Simulation summary

| compound | space group | case | experiment | method | remark | result |
|---|---|---|---|---|---|---|
| triclinic BiNbO4 | - | substitutional Pt on the Bi site (7-fold site), 25% Pt-doped | BiNbO4 (P-1): optical gap 3.36 eV (at an unstated temperature, by diffuse reflectance, on a polycrystal) | SCAN | - | calculated widest gap near the Fermi level 1.954 eV; calculated gap between filled and empty levels 0.456 eV |
| sillimanite (Al2SiO5) | Pnma | substitutional Zn on the Si site, 1/4 substitution | undoped Al2SiO5 (Pnma): band gap 9.1 eV (single crystal, XPS valence edge plus core-level electron energy loss onset) | DFT-PBEsol | - | calculated widest gap near the Fermi level 4.482 eV; calculated gap between filled and empty levels 0.000 eV |
| MgPbSSe | P-6m2 | - | - | DFT-HSE06 | - | calculated widest gap near the Fermi level 1.218 eV; calculated gap between filled and empty levels 1.218 eV |
| trirutile MgTa2O6 | - | substitutional Pt on the Mg site, 1/4 substitution | undoped MgTa2O6 (P42/mnm): band gap 4.28 eV (absorption edge in optical transmission) | PBEsol0 | - | calculated widest gap near the Fermi level 2.925 eV; calculated gap between filled and empty levels 2.925 eV |
| YSc2N3 | Cmcm | - | - | rev-vdW-DF2 | - | calculated widest gap near the Fermi level 0.507 eV; calculated gap between filled and empty levels 0.507 eV |
| GaAl2P3 | P3m1 | - | - | MN12-SX | - | calculated widest gap near the Fermi level 2.278 eV; calculated gap between filled and empty levels 2.278 eV |
| Ag5PS4Cl2 | Cm | neutral Ag vacancy (3-fold site), 36 atoms per supercell | undoped Ag5PS4Cl2 (Amm2): band gap 2.71 eV (powder, UV-vis-NIR diffuse reflectance) | DFT-r2SCAN | - | calculated widest gap near the Fermi level 1.958 eV; calculated gap between filled and empty levels 0.000 eV |
| GaAl3P2As2 | P-4m2 | In substituting for Al (next to 4 As), 1 in 12 | - | r2SCAN0 | - | calculated widest gap near the Fermi level 2.974 eV; calculated gap between filled and empty levels 2.974 eV |
| In4GaAlAs6 | C222 | substitutional Sn on the In site (site 1 of 2), 1/8 substitution | - | DFT-r2SCAN | - | calculated widest gap near the Fermi level 0.264 eV; calculated gap between filled and empty levels 0.000 eV |
| MgZnSe2 | P3m1 | neutral Se vacancy (site 4 of 6), 36-atom cell | - | DFT-PBEsol | - | calculated widest gap near the Fermi level 1.333 eV; calculated gap between filled and empty levels 1.333 eV |
| CdGa4Sb4Se | Cm | - | - | DFT-HSE06 | - | calculated widest gap near the Fermi level 0.721 eV; calculated gap between filled and empty levels 0.721 eV |
| Rb2NaAlH6 | Fm-3m | neutral native H interstitial, 40 atoms per supercell | - | SCAN0 | - | calculated widest gap near the Fermi level 2.061 eV; calculated gap between filled and empty levels 1.705 eV; net spin moment of the cell 1 μB; largest spin moment on one atom 0.107 μB |
| Cd2Zn2SSe3 | Amm2 | substitutional Hg on the Cd site, 1/8 substitution | - | HISS | - | calculated widest gap near the Fermi level 2.160 eV; calculated gap between filled and empty levels 2.160 eV |
| Sr2CoTaO6 | Fm-3m | Rb substituting for Sr, 1 in 8 | - | AM05+U | doubtful: the cells may be in different spin or electronic states, so their differences needn't come from the stated change | calculated widest gap near the Fermi level 0.481 eV; calculated gap between filled and empty levels 0.000 eV |
| Mg2SiO4 | Cmc21 | substitutional Ta on the Mg site (4-fold site), 1/12 substitution | undoped Mg2SiO4 (forsterite, Pnma): optical gap 7.5 eV (single crystal, onset of absorption, possibly excitonic, band gap may be higher, optical transmission) | DFT-HSE06 | - | calculated widest gap near the Fermi level 2.992 eV; calculated gap between filled and empty levels 2.669 eV; net spin moment of the cell 1 μB; largest spin moment on one atom 0.555 μB |
| SrP3 | C2/m | substitutional As on the P site (site 2 of 4), 1/24 substitution | - | DFT-r2SCAN | - | calculated widest gap near the Fermi level 0.529 eV; calculated gap between filled and empty levels 0.529 eV |
| CsK2Cu3Sb2 | R-3m | - | - | PBEsol+D3 | - | calculated widest gap near the Fermi level 1.090 eV; calculated gap between filled and empty levels 1.090 eV |
| Zn2BiVO6 | P-1 | Ge substituting for Bi, 1 in 4 | undoped Zn2BiVO6 (P-1): band gap 2.4 eV (powder, diffuse reflectance) | DFT-HSE06 | - | calculated widest gap near the Fermi level 2.144 eV; calculated gap between filled and empty levels 2.144 eV; net spin moment of the cell 1 μB; largest spin moment on one atom 0.166 μB |
| GaAl6P4As3 | Imm2 | neutral As antisite on the P site (site 2 of 2), 28 atoms per supercell | - | GW (G0W0 from r2SCAN) | - | calculated widest gap near the Fermi level 1.843 eV; calculated gap between filled and empty levels 1.843 eV |
| Ag5PO4Te | P4/nmm | substitutional Sb on the P site, 1/4 substitution | - | DFT-HSE06 | - | calculated widest gap near the Fermi level 1.122 eV; calculated gap between filled and empty levels 1.122 eV |
| Ba2LaSbO6 | C2/m | substitutional N on the O site (4-fold site), 1/24 substitution | - | AM05 | - | calculated widest gap near the Fermi level 2.869 eV; calculated gap between filled and empty levels 0.256 eV |
| NaNb3O8 | Ibam | - | - | DFT-HSE06 | - | calculated widest gap near the Fermi level 3.786 eV; calculated gap between filled and empty levels 3.786 eV |
| CaY2O4 | Fd-3m | - | - | DFT-HSE06 | - | calculated widest gap near the Fermi level 5.813 eV; calculated gap between filled and empty levels 5.813 eV |
| cubic Mg3N2 | - | substitutional W on the Mg site, 1/24 substitution | undoped Mg3N2 (Ia-3): band gap 2.8 eV | r2SCAN+D3(BJ) | - | calculated widest gap near the Fermi level 1.423 eV; calculated gap between filled and empty levels 0.241 eV |